First-principles data

Q: What does DFT-PBEsol give for In2BP3 [I-4m2] (remark: doubtful: the gap is so narrow that the bands may be inverted)?
A: The hole mass (harmonic mean over directions) is 0.146 m_e.

Q: What does DFT-PBEsol give for Pb3Ge3S2Se2Te2 [Cm] (on the lattice of Sn3Ge3S2Se2Te2)?
A: The mean distance to the nearest neighbour is 2.713 Å and the mean distance from the Pb site to its 6 nearest neighbours is 2.990 Å.

Q: What does DD-r2SCANH give for K4InI3Br2 [C2/m] (+2% uniaxial strain along [010])?
A: The calculated smallest direct gap is 4.696 eV.

Task: estimate the DFT (r2SCAN) result for SrAgBi [P-6m2].
Answer: density 7.188 g/cm³, mean distance to the nearest neighbour 3.071 Å, lattice constant a 4.844 Å, lattice constant c 4.598 Å and mean distance from the Ag site to its 3 nearest neighbours 2.797 Å

Q: What does DFT-PBEsol give for TiIrP [F-43m] (at 2 GPa)?
A: The volume is 16 Å³/atom.

Task: estimate the DFT (r2SCAN) result for InAl2P2Sb [Cm].
Answer: shear modulus (Hill average) 39.08 GPa, Young's modulus (Hill average) 98.90 GPa, Poisson's ratio (Hill average) 0.265, Vickers hardness (empirical estimate) 5.901 GPa and longitudinal speed of sound in a polycrystal 5.579 km/s

Task: estimate the DD-RSH-CAM result for TiPtO4 [I41md].
Answer: calculated band gap 3.0 eV

Task: estimate the DFT (LDA) result for InYTe2 [R3m] (remark: doubtful: it includes the strain energy of another functional's geometry).
Answer: energy of formation -0.9 eV/atom

Q: What does hybrid DFT (HSE06) give for orthorhombic NiSi [Pnma] (+2% biaxial strain in the (100) plane, other dimensions held) (remark: without LO-TO splitting)?
A: The top optical phonon is 394 cm-1.
In the lab, NiSi (Pnma) shows a highest zone-centre phonon of 398 cm⁻¹ (film, Raman scattering at room temperature).

Q: What does DFT-PBEsol give for Li2CaSi [F-43m] (remark: doubtful)?
A: The mean electronic relative permittivity is 15.00 and the long-wavelength refractive index (mean over directions) is 3.873.

Task: estimate the DFT (r2SCAN) result for SrCaAg2Au2Si4 [C222].
Answer: volume 19 Å³/atom

Q: What does DFT (r2SCAN) give for InGaN2 [P3m1]?
A: The lowest optical phonon at the zone centre (negative if imaginary) is 107.8 cm⁻¹, the mean lattice thermal conductivity at 300 K is 82.45 W/(m K), the lattice thermal conductivity across the c axis at 300 K is 89.61 W/(m K), the lattice thermal conductivity along the c axis at 300 K is 68.14 W/(m K) and the mean lattice thermal conductivity at 300 K with a single isotope of each element is 86.31 W/(m K).

Task: estimate the PBE0 result for Sr4GeTeI2 [P2/m].
Answer: calculated band gap 1.3 eV

Task: estimate the DFT (r2SCAN) result for CuAgZnSiSe4 [I-4].
Answer: energy of formation -0.5 eV/atom

Task: estimate the hybrid DFT (HSE06) result for SrYScTe4 [P2/m] (+2.4% biaxial strain in the (001) plane).
Answer: calculated band gap 1.4 eV

Q: What does hybrid DFT (HSE06) give for Cu2HgGeSe2Te2 [Fmm2]?
A: The lowest optical phonon at the zone centre (negative if imaginary) is 28.94 cm⁻¹.